Simulation summary

According to PBEsol+SOC, trichromium silicide (Cr3Si) in Fm-3m, cubic (remark: doubtful) has a net magnetic moment μ of 0.5 μ_B/atom.
According to r2SCAN, Fe2CoPd2Ni in P4mm, tetragonal has a net magnetic moment μ of 1.6 μ_B/atom.
At the PBEsol level, xenotime-type gadolinium arsenate shows a net magnetic moment μ of 1.2 μ_B/atom.
According to rMS-RPBEl, D03 Fe3Ga (at 2 GPa) has a net magnetic moment μ of 1.7 μ_B/atom.
According to r2SCAN, Ti3Mn2Fe in P4/mmm, tetragonal (remark: doubtful) has a net magnetic moment μ of 0.4 μ_B/atom.
According to rVV10, Sr2MnO2Cl2 in I4/mmm, tetragonal has a net magnetic moment μ of 0.6 μ_B/atom.
According to PBEsol, BaFeSO6 in P312 has a net magnetic moment μ of 0.2 μ_B/atom.
At the AM05 level, Ba2LaRuO6 in P-1, triclinic (remark: not the ground state) shows a net magnetic moment μ of 0.3 μ_B/atom.
At the r2SCAN level, Mn6InGaC2 in Fm-3m, cubic (+2% axial strain in the [001] direction) shows a net magnetic moment μ of 2.0 μ_B/atom.
According to PBEsol, WFe2Ni in I4/mmm, tetragonal has a net magnetic moment μ of 0.7 μ_B/atom.
At the optB88-vdW level, Co2AlSi in P4/mmm shows a net magnetic moment μ of 0.3 μ_B/atom.
According to r²SCAN+rVV10, Ti2Co in I4/mmm (at 4 GPa) has a net magnetic moment μ of 0.2 μ_B/atom.
At the r2SCAN level, rutile VO2 in P42/mnm (at 5 GPa) shows a net magnetic moment μ of 0.3 μ_B/atom.
At the RS-DDH level, BaNiZnBr6 in P312, trigonal shows a net magnetic moment μ of 0.2 μ_B/atom.
At the HSE06 level, OsInO4 in P2_1/c, monoclinic shows a net magnetic moment μ of 0.2 μ_B/atom.
At the PBEsol+SOC level, LaBiRuAlO6 in R3, rhombohedral (at 12 GPa) shows a net magnetic moment μ of 0.1 μ_B/atom.
According to PBEsol+SOC, CeAg2Cd in Fm-3m, cubic (lattice parameters set to CeAg2In values) has a net magnetic moment μ of 0.2 μ_B/atom.
According to rMS-RPBEl, nickel metavanadate (NiV2O6) in C2/m, monoclinic has a net magnetic moment μ of 0.2 μ_B/atom.
According to HSE06, Mn2NiPt9 in P-3m1, trigonal has a net magnetic moment μ of 1.0 μ_B/atom.
At the PBEsol level, manganese metagermanate ilmenite shows a net magnetic moment μ of 0.0 μ_B/atom.
According to SCAN, ZrVCu in Imma, orthorhombic (lattice parameters set to ZrVIr values) (remark: doubtful: the cells may be in different spin or electronic states, so their differences needn't come from the stated change) has a net magnetic moment μ of 0.5 μ_B/atom.
At the r2SCAN level, LiBa2TiO6 in Fm-3m, cubic (remark: doubtful: two programs disagree under PBEsol) shows a net magnetic moment μ of 0.3 μ_B/atom.
At the HSE12s level, ErTeF in P4/nmm, tetragonal shows a net magnetic moment μ of 0.9 μ_B/atom.
At the r²SCAN+rVV10 level, Ni2Cu in P-3m1 shows a net magnetic moment μ of 0.4 μ_B/atom.
According to r2SCAN, BaCoSiO6 in P312, trigonal (lattice parameters set to BaIrSiO6 values) has a net magnetic moment μ of 0.3 μ_B/atom.
According to r²SCAN+D3(BJ)-ATM, NbVAu2Al2 in C2/m, monoclinic has a net magnetic moment μ of 0.3 μ_B/atom.
At the r²SCAN+SOC level, Fe3GaSi2 in P6/mmm shows a net magnetic moment μ of 0.0 μ_B/atom.
According to optPBE-vdW, L10 NiFe in P4/mmm (+3% uniaxial strain along [100], other dimensions held) has a net magnetic moment μ of 1.6 μ_B/atom. In the lab, unstrained NiFe (alloy, Fm-3m) shows a saturation moment per atom of 1.64 μB (magnetic induction).
At the r²SCAN+SOC level, LiRuF6 in P312, trigonal shows a net magnetic moment μ of 0.4 μ_B/atom.
According to PBEsol+SOC, NiPt3 in Pmmm, orthorhombic has a net magnetic moment μ of 0.3 μ_B/atom.
At the r2SCAN level, Ba2Cr2OSe2F2 in I4/mmm (remark: not the ground state) shows a net magnetic moment μ of 0.9 μ_B/atom.
According to r2SCAN, CrNi5 in Cmmm, orthorhombic has a net magnetic moment μ of 0.8 μ_B/atom.